Simulation summary

With r2SCAN meta-GGA, we obtain for PdSe (P42/m) a total magnetic moment per atom of 0.00 μB per atom.
Calculations on Cs2H6Si (Fm-3m, #225) with r2SCAN meta-GGA yield a ρ of 3.21 g cm⁻³, an energy relative to competing phases of -111 meV per atom and an atomisation energy per atom of 2.51 eV atom⁻¹.
With a photovoltaic cell's simulation (drift-diffusion, with HSE06's gap and AMSET on r²SCAN's bands), we obtain for AsMgPSi (Cc, #9) (light: lamp, lifetime: 1, gap: HSE06, bands: semilocal) a PCE under the lamp of 3.39 %, a Voc (lamp illumination) of 0.74 V, a J_sc/P_in under the lamp of 63 mA/W and a FF (lamp illumination) of 73 %.
Calculations on CoGaMn (I4mm, #107) (transition: Curie) with r2SCAN meta-GGA yield a magnetic energy difference E_disordered − E_ordered of 204 meV per spin, a local magnetic moment size in the magnetically disordered state relative to the ordered state of 95 % and a pressure change on spin disordering of 0.7 GPa.
With r2SCAN meta-GGA, we obtain for Ba2HgS3 (Pnma, #62) an E_f of -1.73 eV atom⁻¹.
With HSE06 hybrid DFT, we obtain for AuGaI4 (I-4, #82) a calculated direct band gap of 2.70 eV.
With r²SCAN+U, we obtain for RbMnF4·H2O (C2/c, #15) a calculated E_g of 2.12 eV.
With r2SCAN meta-GGA, we obtain for SiSr2Zn3 (Cm, #8) an average volume per atom of 22.9 Å³/atom.
Calculations on Ba(SH)2 (P-3m1) with r²SCAN+rVV10 yield a ρ of 2.75 g cm⁻³, an energy relative to competing phases of 71 meV per atom and an atomisation energy per atom of 3.67 eV atom⁻¹.
Calculations on Ba3O9Sb2Sr (P-1, #2) with HSE06 hybrid DFT yield a calculated direct band gap of 5.24 eV and a calculated band gap including spin-orbit coupling of 5.13 eV.
Calculations on a (113)-oriented B3NiW3 surface (Cmcm, #63) (NM calculation) with r2SCAN meta-GGA yield a specific surface energy of 2.99 J m⁻².
With r²SCAN, harmonic, we obtain for cubic dititanium carbide a lowest zone-centre optical mode frequency calculated with r2SCAN (negative if imaginary) of 224 cm-1, a highest zone-centre mode frequency from r²SCAN, neglecting LO–TO splitting of 721 cm-1, a lowest r2SCAN phonon frequency at zone-boundary points q = G/2 (negative if imaginary) of 105 cm-1, a frequency of the most unstable phonon mode from r2SCAN (negative, or 0 if all modes are stable) of 0 cm-1, a maximum phonon wavenumber at the r2SCAN level of 721 cm-1 and a ⟨ω_ph⟩ (r2SCAN) of 379 cm-1.
With HSE06 hybrid DFT, we obtain for AuI4In (I-4, #82) a calculated E_g of 2.38 eV.
With HSE06 hybrid DFT, we obtain for Cr2O11P3 (Cc, #9) (remark: the magnetic order is undecided) a largest atomic magnetic moment of 2.36 μB, a μ_0M of 0.30 T and an energy gain of the FM state over the most stable alternative spin configuration of 1 meV per magnetic atom.
Calculations on MgTi2B6 (P6/mmm) with r2SCAN meta-GGA yield an E_f of -0.79 eV atom⁻¹.
Calculations on Ga2S6SiSn (Fdd2, #43) with G0W0 with spin-orbit coupling yield a calculated E_g of 2.85 eV.
With r2SCAN meta-GGA, we obtain for GePtSe (Pca2_1, #29) an average volume per atom of 18.6 Å³/atom. In the lab, it shows a volume of 18.24 Å³/atom (diffraction).
Calculations on SrYSi4N7 (P63mc) with r2SCAN meta-GGA yield an average volume per atom of 11.8 Å³/atom. Experiment gives SrYSi4N7 (P63mc) a volume of 11.57 Å³/atom (diffraction).
With r2SCAN meta-GGA, we obtain for C4HfTa3 (Pm-3m, #221) a ρ of 14.02 g cm⁻³, an energy relative to competing phases of 11 meV per atom, an atomisation energy per atom of 8.39 eV atom⁻¹ and a density of states at the Fermi level of 0.27 per eV per atom.
With r²SCAN+D4, we obtain for the (100) surface of P4Se5 (Pna21) a specific surface energy of 0.10 J m⁻².
With r²SCAN+DMFT at 600 K with a fixed double counting, paramagnetic, we obtain for GaMn5 (Cmmm, #65) a calculated paramagnetic-phase band gap from dynamical mean-field theory of 0.0 eV, a largest DMFT instantaneous local moment m_inst along the spin quantisation axis of 3.44 μB and a maximum single-axis long-lived local moment of the paramagnetic phase from DMFT of 3.18 μB.
With r²SCAN+rVV10, we obtain for a (310)-oriented Ho2O4Pd surface (Cmce, #64) a specific surface energy of 1.83 J m⁻².
Calculations on Sc4AsS3 (R-3m) with r2SCAN meta-GGA yield a total magnetic moment per atom of 0.00 μB per atom.
Calculations on a (130)-oriented α-manganese dioxide surface with r²SCAN+U yield a specific surface energy of 1.12 J m⁻².